Calculations on dreyerite (BiO₄V) (-2.4% [110] uniaxial strain) with GLLB-SC yield a conduction-band effective mass of 1.51 m_0.

With r²SCAN+D3(BJ), we obtain for Pt₂SnTaTe₈ (P2/m) a density of states N(E) averaged over approximately EF ± 0.4 eV of 0.511 states/eV per atom.

Calculations on VFe2Al (Fm-3m) with DFT-LDA (remark: without LO-TO splitting) yield a highest phonon wavenumber at q = 0 (without LO–TO splitting) of 397 cm-1.

Calculations on AgAlS2 (P3m1) with PBE0 yield a theoretical minimum direct energy gap of 3.667 eV. When AgAlS2 (chalcopyrite, I-42d) is measured, the band gap is 3.13 eV.

With MEAM (force field), we obtain for L12 Cu₃Pd (Pm3̄m) ((111) in-plane biaxial strain of -1%) a volume of 11.9 Å³/atom. When unstrained Cu3Pd (Pm-3m) is measured, the volume is 12.56 Å³/atom (diffraction).

Calculations on Fe₃Lu₂Si₅ (Ibam) with GGA-PBE yield a density of 7.599 g/cm^3, a ⟨dNN⟩ of 2.412 angstrom, a lattice parameter a of 9.235 angstrom, a b lattice parameter of 11.70 angstrom, a unit-cell edge length c of 5.324 angstrom and an average Fe-site bond length (first coordination sphere) of 2.369 angstrom.

Calculations on Hf₃Se₈Sn (C2/m) with GGA-PBE (remark: doubtful: it includes the strain energy of another functional's geometry) yield a ΔHf of -0.90 eV atom⁻¹.

With GGA-PBEsol, we obtain for AgLi₂Sn (F4̄3m) a volume of 17.1 Å³/atom. Experiment gives it a volume of 17.58 Å³/atom (diffraction).

Calculations on rock-salt NTi ((001) in-plane biaxial strain of -3%) with MEAM (force field) yield a strain energy of 44.09 meV per atom and a mean biaxial stress (tension positive) of -26.39 GPa.

With r2SCAN meta-GGA, we obtain for PdPtTe₂ (P3̄m1) (under 3 GPa pressure) a density of states N(E) averaged over approximately EF ± 0.2 eV of 0.474 states/eV per atom.

With GGA-PBE, we obtain for FeMnNi₉Pt (P4mm) a density of states N(E) averaged over approximately EF ± 0.4 eV of 1.113 states/eV per atom, a DOS spin polarization near EF of -33.59 % and a maximum local spin moment of 3.097 μB.

Calculations on Be₂HgSTe₂ (P3m1) with HSE06 hybrid DFT yield a theoretical minimum direct energy gap of 0.533 eV.

Calculations on BaO₆PbZr₂ (P4mm) with GGA-PBEsol yield a ΔHf of -2.98 eV atom⁻¹.

With PET-OMat-S (machine-learned potential), we obtain for WMoGe2Si2 (Cm) (-1% biaxial strain in the (001) plane) a strain energy of 4.341 meV per atom and a mean biaxial stress (tension positive) of -4.894 GPa.

Calculations on NbO₄Zr (P4̄m2) with MACE-MPA-0 (machine-learned potential) (remark: without LO-TO splitting) yield a highest phonon wavenumber at q = 0 (without LO–TO splitting) of 566 cm-1.

With SevenNet-0 (machine-learned potential), we obtain for IrLi₂O₆Re (R3) ((0001) in-plane biaxial strain of -2%) a strain energy of 4.579 meV per atom and a mean biaxial stress (tension positive) of -3.633 GPa.